Computed values

compound & symmetry & system & observed & functional & WF [eV] \\
\hline
Pd$_3$AgBi & P2$_1$/m, no. 11 & (010) surface plane & - & r2SCAN+rVV10 & 4.7 \\
NaCl-type InTe & - & (111) surface plane & - & r2SCAN+rVV10 & 4.1 \\
Hf$_3$AlO & Cmcm, no. 63 & (130) surface plane & - & GGA-PBEsol & 4.0 \\
Hf$_2$MoAl$_3$ & R$\bar{3}$m, no. 166 & (11$\bar{2}$3) surface plane & - & r²SCAN & 4.2 \\
Nb5Ge4 & Pnma & (121) surface & - & GGA-PBEsol & 4.4 \\
Ta$_2$Cr$_2$C$_3$ & C2/m, no. 12 & (31$\bar{1}$) surface plane, no spin & - & GGA-PBEsol & 4.1 \\
Co$_4$Be$_3$B & P4/mmm, no. 123 & (110) surface plane & - & GGA-PBEsol & 5.1 \\
ScNb$_2$B$_6$ & P6/mmm, no. 191 & (20$\bar{2}$1) surface plane & - & r²SCAN & 4.0 \\
orthorhombic SrIrO$_3$ & - & (121) surface plane & SrIrO3 (orthorhombic perovskite, Pnma): work function = 5.3 eV (film, XPS secondary electron cut-off) & r²SCAN & 4.8 \\
α-MnAs & P6$_3$/mmc, no. 194 & (10$\bar{1}$2) surface plane & - & r²SCAN & 4.5 \\
La$_2$Rh$_2$Sn & C2/c, no. 15 & (31$\bar{1}$) surface plane & - & r²SCAN & 3.3 \\
Pt$_2$Sn & I4/mmm, no. 139 & (001) surface plane & - & r²SCAN & 4.7 \\
SrPd2Zn2 & I4/mmm & (112) surface & - & r²SCAN & 3.6 \\
CoGa & P2$_1$, no. 4 & (201) surface plane & - & r²SCAN & 4.5 \\
Sr$_3$Zn$_4$Al$_2$ & C2/m, no. 12 & (001) surface plane & - & GGA-PBEsol & 2.6 \\
SrZnBi2 & I4/mmm & (107) surface & - & r2SCAN+rVV10 & 3.5 \\
SrRhAl$_4$ & Pmma, no. 51 & (001) surface plane & - & r2SCAN+rVV10 & 2.7 \\
Hf3Si2 & P4/mbm & (310) surface & - & r²SCAN & 3.9 \\
Ru$_3$Ge$_7$ & Im$\bar{3}$m, no. 229 & (111) surface plane & - & GGA-PBEsol & 4.6 \\
Sr$_3$Bi$_2$O & Cmcm, no. 63 & (150) surface plane & - & r2SCAN+rVV10 & 3.4 \\
V$_3$GeC & Cmcm, no. 63 & (130) surface plane & - & r²SCAN & 4.5 \\
Pt$_8$In$_2$P & P4/mmm, no. 123 & (113) surface plane & - & r²SCAN & 5.0 \\
YPt$_7$Si$_2$ & I4/mmm, no. 139 & (116) surface plane & - & r2SCAN+rVV10 & 5.0 \\
ErMn$_2$Si$_2$ & I4/mmm, no. 139 & (001) surface plane & - & r²SCAN & 3.0 \\
BaLa$_2$O$_2$ & I4/mmm, no. 139 & (107) surface plane & - & r²SCAN & 2.4 \\
YCo$_3$Ga$_2$ & P6/mmm, no. 191 & (20$\bar{2}$1) surface plane & - & r²SCAN & 4.2 \\
Ti$_4$Ir$_3$ & I4/mmm, no. 139 & (112) surface plane & - & r²SCAN & 3.9 \\
BaSnSb$_2$ & I4/mcm, no. 140 & (211) surface plane & - & r2SCAN+rVV10 & 3.6 \\
CaAsP$_2$ & P$\bar{1}$, no. 2 & (010) surface plane & - & r²SCAN & 3.2 \\
Ta8W & I4/mmm & (100) surface & - & r2SCAN+rVV10 & 3.9 \\
Fe$_3$Co$_7$ & P4/mmm, no. 123 & (110) surface plane & - & r2SCAN+rVV10 & 5.0 \\
TiVC$_2$ & R$\bar{3}$m, no. 166 & (10$\bar{1}$4) surface plane & - & r²SCAN & 4.1 \\